{"compound": "hexagonal Cs6S2ICl", "space_group": "P-6m2, hexagonal", "method": "GGA-PBE", "E_form [eV atom⁻¹]": -1.23}
{"compound": "MgZnO2", "space_group": "R-3m", "method": "GGA-PBEsol", "wavenumber of the lowest-lying optical phonon at the Brillouin zone centre (negative if imaginary) [cm⁻¹]": 166.6, "mean high-frequency relative permittivity": 4.030}
{"compound": "tetragonal NiSi2", "space_group": "I4/mcm, tetragonal", "system": "+1.6% isotropic strain within the (001) plane", "method": "r²SCAN", "density of electronic states g(E) within roughly 0.2 eV on either side of the Fermi level [states/eV per atom]": 0.274, "energy difference ΔE with respect to the unstrained lattice [meV atom⁻¹]": 7.459, "mean biaxial stress (tension positive) [GPa]": 5.950}
{"compound": "orthorhombic Mo5Ta", "space_group": "Cmmm, orthorhombic", "system": "+2% isotropic strain within the (001) plane", "method": "GGA-PBE", "remark": "doubtful: the average over energy may be far from the value at the Fermi level itself, and can even change the other way", "density of electronic states g(E) within roughly 0.2 eV on either side of the Fermi level [states/eV per atom]": 0.547}
{"compound": "monoclinic WO3", "space_group": "P21/c", "system": "+2.4% biaxial strain in the (100) plane", "method": "MACE-MPA-0 (machine-learned potential)", "energy difference ΔE with respect to the unstrained lattice [meV atom⁻¹]": 10.05, "mean biaxial stress (tension positive) [GPa]": 5.251}
{"compound": "orthorhombic AlGaIn3P5", "space_group": "Imm2, orthorhombic", "method": "GGA-PBEsol", "electron effective mass [m_e]": 0.10}
{"compound": "orthorhombic ZrSnSr2O6", "space_group": "Amm2, orthorhombic", "system": "at a pressure of 4 GPa", "method": "GGA-PBE", "V/N [A^3/atom]": 13.9}
{"compound": "monoclinic ZrHfS2TeSe", "space_group": "Pm, monoclinic", "system": "-1.2% isotropic strain within the (001) plane", "method": "PBE+D3(BJ)", "energy difference ΔE with respect to the unstrained lattice [meV atom⁻¹]": 3.022, "mean biaxial stress (tension positive) [GPa]": -1.394}
{"compound": "cubic Cd24Eu4Dy", "space_group": "I-43m, cubic", "method": "PBE+U", "V/N [A^3/atom]": 25.1}
{"compound": "tetragonal In", "space_group": "I4/mmm, tetragonal", "system": "-1.5% isotropic strain within the (001) plane", "method": "GGA-PBE", "density ρ [g/cc]": 6.914, "avg. NN distance r_NN [angstrom]": 3.390, "observed": "unstrained In (distorted ccp, I4/mmm): density 7.31 g/cm³"}
{"compound": "tetragonal PbAlLa", "space_group": "I4_1md, tetragonal", "method": "PET-MAD-S 1.6 (machine-learned potential)", "remark": "without LO-TO splitting", "highest phonon wavenumber at q = 0 (without LO–TO splitting) [cm⁻¹]": 303}
{"compound": "epsilon-GaTe", "method": "PBE+D4", "remark": "without LO-TO splitting", "highest phonon wavenumber at q = 0 (without LO–TO splitting) [cm⁻¹]": 328, "observed": "GaTe (monoclinic, C2/m): highest zone-centre phonon 283.8 cm⁻¹ (angle-resolved polarized Raman)"}